Simulation summary

Task: estimate the r2SCAN result for PtSSi (P2₁3, No. 198).
Answer: net moment 0.00 μB/atom

Q: What does r2SCAN give for BaYCu4 (Pmma)?
A: The net moment is 0.00 μB/atom.

Q: What does PBE give for Li₂PbSn (Fm3̄m, No. 225)?
A: The density is 6.50 g/cm³, the energy above competing phases is 5 meV/atom, the cohesive energy is 2.63 eV/atom and the states at Fermi level is 0.22 per eV per atom.

Task: estimate the a hybrid's calculation of manganese's light (HSE06 ΔSCF on r2SCAN+U's structure, scaled to measurement) result for Cd2(PO4)(OH) (P-1).
Answer: energy of Mn²⁺'s emission 1.84 eV

Task: estimate the DFT code (PBE) result for the Σ = 5 (310) CSL boundary in Cu with Mo and Nb segregants.
Answer: work of separation 2.96 J/m², segregation energy -1.07 eV per solute and embrittling potency -0.389 eV per solute

Q: What does r2SCAN give for FeGa₂ (Fddd, No. 70)?
A: The calculated least direct gap is 0.57 eV.

Task: estimate the r2SCAN result for L12 Al₃Er.
Answer: volume 18.6 Å³/atom

Task: estimate the VASP (PBEsol, Makov-Payne) result for AlGaN:Si (Al content 80%, Si concentration 10^19.5 cm⁻³, T_growth = 900 °C, Δμ(N) = −0.75 eV) (remark: the most electrons that any dose of the donor gives).
Answer: log10 of the doping limit per cm³ 18.59

Task: estimate the r2SCAN+rVV10 result for NaTh4Ni4 (Pmmn) (no spin).
Answer: volume 22.8 Å³/atom

Task: estimate the r2SCAN result for a H interstitial defect (Hᵢ) in Lu₅Pt₂Sb (I4/mcm, No. 140).
Answer: binding energy of one added H atom 1.06 eV, volume that one added H atom takes up 2.5 Å³ and change of the cell's net moment with one H atom added 0.00 μB

Q: What does HSE06+D3 give for AlCuSe₄Si (I4̄, No. 82)?
A: The calculated band gap is 2.30 eV.

Q: What does r2SCAN give for LuHfCo2 (Fm-3m)?
A: The density is 11.82 g/cm³, the cohesive energy is 5.34 eV/atom and the states at Fermi level is 0.382 per eV per atom.

Task: estimate the r2SCAN result for GaN: GaN with 1 C added and 2 N removed, in charge state −1, structure b8856f.
Answer: energy from the start 0.07 eV

Task: estimate the r2SCAN result for KLi2Sb (P63/mmc).
Answer: density 2.54 g/cm³, energy above competing phases 21 meV/atom and cohesive energy 2.32 eV/atom

Q: What does r2SCAN give for Fe₂Si₂Zr (I4/mmm, No. 139) (spin-unpolarized)?
A: The volume is 13.6 Å³/atom.

Q: What does r2SCAN give for β-Li₃N (species: Li, start: crystal)?
A: The energy to give off solid Li is 0.49 eV per Li atom and the mass that the first step gives off as Li is 39.9 %.

Task: estimate the PBE result for B2 FeSi.
Answer: density 6.64 g/cm³, energy above competing phases 27 meV/atom, cohesive energy 5.22 eV/atom and states at Fermi level 0.18 per eV per atom
Experimentally, FeSi (P213) has a density of 6.1 g/cm³.

Task: estimate the r2SCAN+rVV10 result for HgCd2Br6 (R-3m).
Answer: calculated band gap 2.50 eV

Task: estimate the VASP (PBEsol) result for WSe2, doped with 10^18 cm⁻³ As, grown at 600 °C with anion share 0.5 (remark: in holes, at the solubility limit).
Answer: log10 of the doping limit per cm³ 17.86

Task: estimate the r2SCAN result for HLiPd (P4/mmm, No. 123).
Answer: volume 10.0 Å³/atom

Task: estimate the r2SCAN result for AcIrSi (I4₁md, No. 109).
Answer: energy of formation -0.94 eV/atom

Task: estimate the r2SCAN result for Al₄LiNO₆Ra (P6₃mc, No. 186).
Answer: energy of formation -2.89 eV/atom

Q: What does PBE give for LuRu (Pm3̄m, No. 221)?
A: The density is 12.32 g/cm³, the cohesive energy is 5.84 eV/atom and the states at Fermi level is 1.09 per eV per atom.

Task: estimate the r2SCAN+rVV10 result for ordered CsAgI₀.₅Br₁.₅ (P4̄m2, No. 115).
Answer: energy of formation -1.19 eV/atom

Task: estimate the r2SCAN+rVV10 result for BrGdO (R3̄m, No. 166).
Answer: calculated band gap 3.82 eV

Q: What does vdW-DF3-opt2 give for IRhSe (P6₃mc, No. 186)?
A: The density is 7.06 g/cm³, the energy above competing phases is 59 meV/atom and the states at Fermi level is 0.07 per eV per atom.

Q: What does r2SCAN+U give for 2H-BaMnO3 (P63/mmc)?
A: The largest atomic moment is 2.54 μB, the magnetisation is 0.00 T and the lead of parallel spins over the best other order is -106.4 meV per magnetic atom.
Measurements on it find an ordered moment of 1.31 μB (for Mn, 1.7 K, neutron powder diffraction).

Q: What does HSE06+D3 give for AlB2N3 (P-62m)?
A: The calculated band gap is 4.00 eV.

Task: estimate the HSE06 result for CsLuO₂ (Pna2₁, No. 33).
Answer: calculated band gap 4.62 eV

Q: What does HSE06 give for fourfold vacancy beside La in polar HfO2 at Δμ(O) = −2 eV (remark: Fermi level 2 eV below the conduction edge)?
A: The formation energy is 3.81 eV.

Task: estimate the r2SCAN result for C₁₀W₁₀Zn (P3m1, No. 156).
Answer: volume 10.8 Å³/atom

Q: What does HSE06 give for AlGaO₃ (R3c, No. 161)?
A: The calculated least direct gap is 5.97 eV.
In experiments on AlGaO3 (alloy, R-3c), the band gap is 6.45 eV (film, XPS energy-loss onset).